First-principles data

r²SCAN run on CsLaCuTe3 in Cmcm, no. 63 finished: least plasma energy over polarisations = 0.81 eV, ratio of the second-greatest to the greatest of the three principal plasma energies = 0.61, share of sunlight that a flat surface absorbs = 75 %, plasmonic quality −ε1/ε2 at 1550 nm = 1.38, reflectance at 1550 nm = 61 %, contrast of the reflectance between polarisations at 1550 nm = 63 points
r²SCAN run on YMnAsO6 in P312, no. 149 finished: mean linear thermal expansion at 300 K in the full quasi-harmonic approximation by r2SCAN = 4.6 10⁻⁶/K, share of the positive part of the expansion at 300 K that modes with a negative Grüneisen parameter cancel, by r2SCAN = 0.00 %
r2SCAN+rVV10 run on Si3BC3P in R3m, no. 160 finished: net magnetic moment = 0.00 μB per atom
Boltzmann equation in r2SCAN run on MgAlPS in R3m, no. 160, temperature: 300 finished: mean lattice thermal conductivity in r2SCAN at 300 K = 41.2 W/(m K), lattice thermal conductivity in its worst direction at 300 K by the Boltzmann equation in r2SCAN = 32.12 W/(m K), ratio of the best direction's lattice thermal conductivity to the worst's at 300 K by the Boltzmann equation in r2SCAN = 1.43, mean width of the phonons, as a share of their frequency, at 300 K by the Boltzmann equation in r2SCAN = 0.45 %, share of the lattice thermal conductivity that is tunnelling between modes at 300 K by the Boltzmann equation in r2SCAN = 0.24 %
r²SCAN run on TaV2O6N in Pa-3, no. 205 finished: formation energy = -2.44 eV per atom
r2SCAN+D4 run on Li7I8 in Cm, no. 8 finished: lowest optical vibration at Γ = 11 cm⁻¹, highest vibration at Γ, with the longitudinal shift = 409 cm⁻¹, least principal static permittivity = 10.71
r²SCAN run on W2Tc3Al in P4/mmm, no. 123 finished: net magnetic moment = 0.00 μB per atom
r2SCAN+rVV10 run on K2InAlSn4 in Cc, no. 9, (110) surface plane (remark: may be polar) finished: surface energy = 0.66 J/m²
r²SCAN run on GaAl4As5 in R3m, no. 160, (11-23) surface plane finished: surface energy = 0.97 J/m²
r²SCAN run on Tl4SiS4 in Cc, no. 9, (10-1) surface plane finished: surface energy = 0.12 J/m²
r²SCAN run on indium(III) nitride in Pbam, no. 55, temperature: 300 (remark: without scattering by electrons) finished: lattice thermal conductivity in its best direction at 300 K by the Boltzmann equation in r2SCAN = 75.16 W/(m K), mean lattice thermal conductivity with one isotope of each element at 300 K by the Boltzmann equation in r2SCAN = 59.90 W/(m K), lattice thermal conductivity along a at 300 K by the Boltzmann equation in r2SCAN = 48.46 W/(m K), lattice thermal conductivity along b at 300 K by the Boltzmann equation in r2SCAN = 55.07 W/(m K), lattice thermal conductivity along c at 300 K by the Boltzmann equation in r2SCAN = 75.16 W/(m K) [expt.: InN (P63mc): thermal conductivity 120 W/(m K) (295 K); InN (wurtzite, P63mc): thermal conductivity 1 W/(cm K) (300 K)]
GGA-PBEsol run on NbAl5 in R32 finished: shear modulus = 85 GPa, Young's modulus = 204 GPa
r²SCAN run on ZnBe3Te4 in Pmn21, (110) surface finished: surface energy = 0.36 J/m²
r2SCAN+rVV10 run on Li3SmAt6 in C2/m (remark: 4f moments left out) finished: net magnetic moment = 0.00 μB per atom
DD-RSH-CAM with spin-orbit coupling run on NaCd2AlTe4 in Pmn2_1, no. 31 finished: calculated band gap = 2.47 eV
r2SCAN+rVV10 run on Bi2SbAsO8 in P-1, no. 2 finished: density = 8.56 g/cm³, energy above competing phases = 65 meV/atom, cohesive energy = 4.29 eV/atom
r²SCAN run on Y2Sc3Se5 in R-3m, no. 166 finished: resistivity at 300 K = 58.7 μΩ cm
r2SCAN+U run on MgFeSi(PO4)3 in R3c, no. 161 finished: net magnetic moment = 0.00 μB per atom
r²SCAN run on Cs6Rb2HfSnO8 in Pc finished: lattice thermal conductivity along a at 300 K by the Boltzmann equation in r2SCAN = 0.54 W/(m K), lattice thermal conductivity along b at 300 K by the Boltzmann equation in r2SCAN = 0.53 W/(m K), lattice thermal conductivity along c at 300 K by the Boltzmann equation in r2SCAN = 0.59 W/(m K), free path beyond which half of the heat is carried at 300 K by the Boltzmann equation in r2SCAN = 11.2 nm, mean lattice thermal conductivity with one isotope of each element at 300 K by the Boltzmann equation in r2SCAN = 0.55 W/(m K), share of the heat-carrying phonons' scattering that is by four-phonon collisions at 300 K by the Boltzmann equation in r2SCAN = 18.0 %
Boltzmann equation in the hybrid HSE06 run on zinc-blende beryllium telluride, temperature: 300 finished: mean lattice thermal conductivity at 300 K by the Boltzmann equation in HSE06 = 87.28 W/(m K), lattice thermal conductivity in its worst direction at 300 K by the Boltzmann equation in HSE06 = 87.28 W/(m K), ratio of the best direction's lattice thermal conductivity to the worst's at 300 K by the Boltzmann equation in HSE06 = 1.00, mean width of the phonons, as a share of their frequency, at 300 K by the Boltzmann equation in HSE06 = 0.18 %, share of the lattice thermal conductivity that is tunnelling between modes at 300 K by the Boltzmann equation in HSE06 = 0.24 %
r²SCAN run on Ba2Ir3O9 in I23, no. 197 finished: bulk modulus = 86 GPa
r2SCAN, for the best-conducting or the mean polarisation run on SrLaC4 in I4_1/amd, no. 141 finished: photon energy at which transitions between bands give an ε2 of 1 for the best-conducting or the mean polarisation = 0.49 eV, energy of the lowest plasmon for the best-conducting or the mean polarisation = 1.91 eV
r2SCAN+rVV10 run on SbAsSe3 in P2_1/c, no. 14 finished: net magnetic moment = 0.00 μB per atom
GGA-PBEsol run on SiB4As3 in I-42m, no. 121 finished: resistivity at 300 K of a square wire 8 nm wide = 29.9 μΩ cm